DFT results

| Formula | Space group | Case | Theory | Remark | Result | measured |
|---|---|---|---|---|---|---|
| Ni-Cu-Al compound Ni2CuAl3 | P3m1, #156 | - | GGA-PBEsol | - | formation energy -0.21 eV/atom | - |
| VPSe | Immm, #71 | +2.25% biaxial (001) strain at constant perpendicular cell length | r²SCAN | - | net magnetic moment 0.27 μB/atom | - |
| Ti6CSb | R-3, #148 | - | r²SCAN+SOC | doubtful: it includes the strain energy of another functional's geometry | formation energy -0.49 eV/atom | - |
| Pd-Ni compound Pd5Ni4 | Immm, #71 | +1% [100] uniaxial strain | MEAM (force field) | - | energy relative to the unstrained cell 0.693 meV/atom; uniaxial stress, positive in tension 1.632 GPa | - |
| potassium cadmium tin iodide (K2CdSnI6) | R3, #146 | biaxial ε_∥ = -1%, (0001) plane | GGA-PBEsol | - | volume 40.9 Å³/atom | - |
| HgCd6Se5Te2 | R3m, #160 | - | r²SCAN | - | formation energy -0.62 eV/atom | - |
| Li2SnGeS4 | Cm, #8 | - | SevenNet-0 (machine-learned potential) | doubtful: it relaxed to a cell whose proportions differ from the given one's by over 8% | volume 22.2 Å³/atom | - |
| CdTlSbS | R3m | - | MACE-MPA-0 (machine-learned potential) | - | shear modulus (Hill average) 12.07 GPa; Young's modulus (Hill average) 32.85 GPa; elastic constant C11 57.80 GPa; elastic constant C12 32.34 GPa; elastic constant C13 27.82 GPa; elastic constant C33 62.52 GPa | - |
| chalcopyrite lithium indium selenide | I-42d, #122 | - | HSE | - | theoretical smallest direct gap 2.633 eV | LiInSe2 (orthorhombic, Pna21): band gap 2.86 eV (direct) |
| lead cadmium tin sulfide (PbCdSnS3) | Imm2, #44 | - | HSE | doubtful: it includes the strain energy of another functional's geometry | formation energy -0.48 eV/atom | - |
| LaGaO3 | Pm-3m | - | HSE | - | theoretical band gap 4.75 eV | LaGaO3 (orthorhombic perovskite, Pnma): band gap 4.4 eV |
| Ru-Rh-Ni-Al compound Ru4Rh2NiAl7 | C2/m, #12 | - | r²SCAN | doubtful: it includes the strain energy of another functional's geometry | formation energy -0.91 eV/atom | - |
| CuIn4Sb4S | R3m, #160 | using the CdIn4Sb4S cell parameters | GGA-PBEsol | - | density of states within about 0.2 eV of the Fermi level 0.540 states/eV per atom | - |
| Ti2Pt2InSb | I-42d | - | MACE-MPA-0 (machine-learned potential) | - | shear modulus (Hill average) 47.66 GPa; Young's modulus (Hill average) 126.9 GPa; elastic constant C11 174.4 GPa; elastic constant C12 101.8 GPa; elastic constant C13 98.38 GPa; elastic constant C33 180.7 GPa | - |
| scandium gallium aluminum phosphide (Sc3GaAl3P7) | R3m, #160 | - | HSE | - | formation energy -0.82 eV/atom | - |
| Te2AsPCl2 | Cm, #8 | - | HSE06+D3(BJ) | - | formation energy -0.25 eV/atom | - |
| chromium aluminum phosphide (Cr6AlP) | Pm-3, #200 | - | HSE | without LO-TO splitting | highest zone-center phonon frequency 452 cm-1 | - |
| nickel gallium tin oxide (NiGaSn2O6) | R3, #146 | - | CHGNet 0.3.0 (machine-learned potential) | - | lowest optical phonon at the zone centre (negative if imaginary) 92.68 cm⁻¹ | - |
| AlB2-type chromium diboride | - | under uniaxial strain of +1% in the [0001] direction, other dimensions fixed | GGA-PBEsol | - | density of states within about 0.4 eV of the Fermi level 0.691 states/eV per atom; largest spin moment on one atom 1.176 μB; energy relative to the unstrained cell 0.755 meV/atom; uniaxial stress, positive in tension 3.889 GPa | unstrained CrB2 (hexagonal C32 (AlB2-type), P6/mmm): ordered moment 0.5 μB (single crystal, for Cr, neutron scattering) |
| chromium molybdenum oxide (CrMoO3) | R-3c, #167 | - | v2-sregTM | - | theoretical band gap 0.00 eV | - |
| Nb-Pd compound NbPd2 | Immm, #71 | - | r²SCAN | - | volume 15.6 Å³/atom | - |
| C10H6Cl2N2S2 | P-1 | at 2 GPa | r²SCAN+D3(BJ) | - | longest distance from N to its first shell of neighbours 1.373 Å; change in volume -10.33 % | - |
| calcium silver tin arsenide (Ca3Ag2Sn2As4) | P-3m1, #164 | biaxial ε_∥ = +1%, (0001) plane | SCAN | - | density of states within about 0.4 eV of the Fermi level 0.141 states/eV per atom | - |
| ScIrNiGe2 | I-4m2 | - | SevenNet-0 (machine-learned potential) | - | volume 16.3 Å³/atom | - |
| Nb-Sn compound NbSn | I4/mmm, #139 | - | GGA-PBEsol | - | formation energy -0.08 eV/atom | - |
| Sc2B3N5 | I-4m2, #119 | - | SCAN+rVV10 | doubtful | hole mass (harmonic mean over directions) 1.035 m_e | - |
| zinc-blende cadmium selenide | - | - | HSE | - | theoretical band gap 1.49 eV | band gap 1.71 eV (zinc blende) |
| V2MoS4Se2 | P3m1, #156 | - | PBEsol+DMFT | - | largest lasting moment of a d shell in the paramagnet 0.504 μB; largest instantaneous moment of a d shell 1.818 μB; mass enhancement of the quasiparticles 1.476 | - |
| Ga2B2P3Sb | R3m, #160 | biaxial ε_∥ = +1.5%, (0001) plane | GGA-PBEsol | - | theoretical smallest direct gap 0.398 eV | - |
| rubidium manganese antimonide (RbMnSb) | P4/nmm, #129 | - | PBEsol+DMFT | not the ground state | largest lasting moment of a d shell in the paramagnet 3.879 μB; largest instantaneous moment of a d shell 3.968 μB | - |
| CoPdNi4 | C2/m | - | GGA-PBEsol | - | formation energy 0.05 eV/atom | - |
| radium molybdenum fluoride (RaMoF6) | R-3m, #166 | biaxial ε_∥ = +2%, (11-20) plane | mBEEF | - | largest spin moment on one atom 1.739 μB | - |